Computed values

Within hybrid DFT (HSE06), a (10-10) slab of trigonal Se3Sn2Sr in P-3m1 (7.4 Å thick film) is found to have an ionization energy of 5.16 eV.
Within BLYP, a (100) slab of tetragonal Cl2Fr4O in I4/mmm (14.5 Å thick film) is found to have an ionization energy of 1.89 eV.
The (001) surface of LuInO3 in Pnma (10.8 Å film) was studied in vdW-DF2, where its ionization energy equals 6.32 eV.
Within HISS, a (100) slab of orthorhombic GaS in Pnnm (10.4 Å thick film) is found to have an ionization energy of 6.38 eV. In the lab, GaS (P63/mmc) shows an ionisation energy of 6.5 eV.
Within HISS, a (100) slab of orthorhombic BeCdSe2 in Pmn2_1 (7.8 Å thick film) is found to have an ionization energy of 6.84 eV.
A (001) slab of orthorhombic I2In in Pnna (5.5 Å thick film) was studied in SG4, where its ionization energy equals 6.01 eV.
Within SCAN+rVV10, a (100) slab of tetragonal Al4As4GaSb in I-4m2 (4.1 Å thick film) is found to have an ionization energy of 5.24 eV.
A (010) slab of orthorhombic N6OP4 in Pnnm (10.3 Å thick film) was studied in TASK, where its ionization energy equals 6.80 eV.
Within DFT-PBEsol, a (100) slab of tetragonal ordered Ga0.8Al0.2As in I-4 (18.0 Å thick film) is found to have an ionization energy of 4.49 eV.
A sheet of AsP5 in Cm (2 layers) was studied in rev-vdW-DF2 (remark: doubtful), where its ionization energy equals 5.04 eV.
Within LAK, a (100) slab of monoclinic ordered GeS0.5Te0.5 in P2_1/m (17.3 Å thick film) is found to have an ionization energy of 4.46 eV.
Within vdW-DF2, a (11-20) slab of trigonal Cd2Mg2S3Te in P3m1 (4.2 Å thick film) is found to have an ionization energy of 6.27 eV.
A (110) film of ordered InP0.5Sb0.5 (with a thickness of about 9 Å) was studied in HISS, where its ionization energy equals 5.48 eV.
A (101) slab of tetragonal CdO in I4/mcm (8.0 Å thick film) was studied in hybrid DFT (HSE06), where its ionization energy equals 6.00 eV.
Within hybrid DFT (HSE06), a (001) slab of orthorhombic CdO2Rb2 in Pbcn (12.6 Å thick film) is found to have an ionization energy of 3.67 eV.
A (100) film of Mg2TaN3 (about 10 Å thick ({11-20} on the underlying hexagonal axes)) was studied in TM, where its ionization energy equals 4.76 eV.
Germanium on the silicon site (Ge_Si) in a sheet of ScSe3Si (1/8 substitution) was studied in DFT-PBEsol, where its ionization energy equals 6.06 eV.
A sheet of monoclinic Nb2S8SnTi in C2 (2 monolayers) was studied in HSE06+D3(BJ), where its ionization energy equals 6.26 eV.
Within MVS, a (010) slab of alpha-OsP4 in P2_1/c (4.7 Å thick film) is found to have an ionization energy of 5.70 eV.
Within DFT (LDA), a (010) slab of monoclinic Cd2Mg2S3Se in Cm (10.3 Å thick film) is found to have an ionization energy of 6.12 eV.
Within optB88-vdW, a (010) slab of orthorhombic Br2Li5N in Immm (14.9 Å thick film) is found to have an ionization energy of 3.35 eV.
Within hybrid DFT (HSE06), a (001) slab of tetragonal Ba2CoN2 in I4/mmm (19.0 Å thick film) is found to have an ionization energy of 1.79 eV.
A sheet of HBiSe2O6 in Cc (2 layers) was studied in HSE06+D3 (remark: doubtful), where its ionization energy equals 6.68 eV.
The (010) surface of Sr2CoReO6 in P21/c (5.5 Å film) was studied in hybrid DFT (HSE06) (remark: not the ground state; doubtful), where its ionization energy equals 5.00 eV.
A sheet of monoclinic Mo2SSeTe2 in Cm (4 monolayers) was studied in SCAN+rVV10 (remark: doubtful), where its ionization energy equals 5.26 eV.
The (010) surface of BiTeS in C2/m (4.3 Å film) was studied in PBEsol+D3, where its ionization energy equals 4.51 eV.
Within TASK, a (001) slab of orthorhombic IrPTe in Pbca (12.2 Å thick film) is found to have an ionization energy of 4.85 eV.
Within DFT (r2SCAN), a (11-20) slab of α-Fe2O3 (7.0 Å thick film) is found to have an ionization energy of 5.88 eV. Measurements on Fe2O3 (hematite (alpha, corundum type), R-3c) find an ionisation energy of 6.6 eV (film, photoelectron spectroscopy).
A (010) film of BiCsRbTl (~9 Å thick, indexed on the ordered crystal's axes, outermost Rb replaced by Na) was studied in DFT (r2SCAN), where its ionization energy equals 2.18 eV.
A sheet of hexagonal NiO2 in P6_3mc (3 monolayers) was studied in rev-vdW-DF2, where its ionization energy equals 8.42 eV.
A sheet of CdCl2 in R-3m (1 layer) was studied in PBEsol+D3(BJ), where its ionization energy equals 8.02 eV.
Within DFT-PBEsol, a (11-20) slab of rhombohedral KS2Tb in R-3m (4.0 Å thick film) is found to have an ionization energy of 3.86 eV.